Simulation summary

Formula & Space group & System & Functional & Remark & Largest atomic spin magnetic moment [μB] & experiment \\
\hline
monoclinic MnLi$_{2}$O$_{3}$ & - & - & BLYP & - & 2.329 & ordered moment = 2.296 μB (single crystal, for Mn, 10 K, single-crystal neutron diffraction) \\
stranskiite (Zn$_{2}$CuAs$_{2}$O$_{8}$) & - & (001) surface, 6.3 Å thick film & DFT-r2SCAN & - & 0.675 & - \\
β-CrCsCl$_{3}$ & - & (010) surface, 14.2 Å thick film & DFT-PBEsol & not the ground state & 3.349 & - \\
Fe$_{2}$TeSO$_{8}$F$_{2}$ & C2 & - & DFT-r2SCAN & - & 3.922 & - \\
La2Co2O3Se2 & I4/mmm & - & HSEsol & not the ground state & 2.473 & ordered moment = 3.5 μB (for Co, at 10 K, by neutron diffraction, on a powder) \\
MnLiF$_{3}$ & P6$_{3}$22 & neutral F$_{\mathrm{i}}$, 30-atom simulation cell & DFT-PBE & not the ground state; doubtful: differences from other cells or methods may come from unequal k-meshes, smearings or other settings & 3.850 & - \\
Si$_{12}$CN$_{15}$ & Pm & - & DFT-r2SCAN & - & 0.386 & - \\
YCrO3 & Pnma & (001) surface, 7.8 Å film & DFT (LDA) & not the ground state & 2.905 & - \\
Mo$_{2}$SeTe$_{3}$ & P3m1 & Fe$_{\mathrm{Mo}}$ (next to 6 Te), -2.25% (0001) epitaxial strain, dopant fraction 1/8 & DFT (LDA) & - & 1.724 & - \\
Pb2ZrTiO6 & Pmm2 & N substituting for O (next to 2 Zr), 8.33% N & DFT-PBE & doubtful & 0.215 & - \\
CrKS$_{2}$ & R$\bar{3}$m & (11$\bar{2}$0) surface, 3.6 Å thick film & DFT-PBEsol & - & 2.549 & - \\
AgCrS2 & R3m & (11-20) surface, 5.2 Å film & vdW-DF-cx & - & 3.160 & - \\
MnS & R$\bar{3}$m & - & DFT-PBE & - & 4.143 & MnS (α, Fm-3m): ordered moment = 5 μB (for Mn, low temperature, neutron diffraction) \\
Mg2VBr6 & P-31m & - & DFT-r2SCAN & - & 2.671 & - \\
MnSbS$_{2}$Br & C2/m & (010) surface, 7.6 Å thick film & DFT-PBEsol & - & 4.329 & - \\
MnSr$_{2}$O$_{4}$ & - & (001) slab, roughly 12 angstroms thick & DFT-r2SCAN & not the ground state & 2.760 & - \\
Na$_{5}$Cl$_{4}$Br & R$\bar{3}$m & neutral H$_{\mathrm{i}}$, 30-atom simulation cell & DFT-PBEsol & doubtful & 0.206 & - \\
GaAlNP & R3m & neutral Va$_{\mathrm{P}}$, 28-atom simulation cell & DFT-PBEsol & - & 0.079 & - \\
Al2InGaO6 & R3 & Mo_Al (site 2 of 2), 1 in 8 & DFT-r2SCAN & doubtful & 1.654 & - \\
TiClF & P6$_{3}$/mmc & (11$\bar{2}$0) surface, 8.1 Å thick film & DFT (LDA) & - & 0.582 & - \\
rock-salt RbI & Fm-3m & Te substituting for I, 1 in 16 & DFT-PBE & doubtful & 0.696 & - \\
Ti$_{2}$ZrHfO$_{8}$ & P2 & neutral Cu$_{\mathrm{i}}$, 36-atom simulation cell & DFT-r2SCAN & - & 0.144 & - \\
CrVO4-type VFeO$_{4}$ & - & - & DFT-PBE & not the ground state & 3.983 & VFeO4 (P-1): ordered moment = 4.51 μB (for Fe, the largest of three sites, along the ellipse's major axis, at 2 K, by neutron diffraction) \\
FeKSe$_{2}$ & C2/c & - & DFT-r2SCAN & - & 3.335 & ordered moment = 3 μB (for Fe, moment perpendicular to chain) \\